Calculated properties

OFR2 gives MgYZn2Ga (#119) a theoretical E_gap of 0.00 eV.
hybrid DFT (HSE06) predicts that CuCd2InSe4 (#8) has a theoretical E_gap of 0.72 eV. In the lab, CuCd2InSe4 (alloy, F-43m) shows a band gap of 1.05 eV.
hybrid DFT (HSE06) gives HfTi3O8 (Pm) a theoretical E_gap of 4.58 eV.
optB88-vdW predicts that IrAl2 (#225) has a theoretical E_gap of 0.00 eV.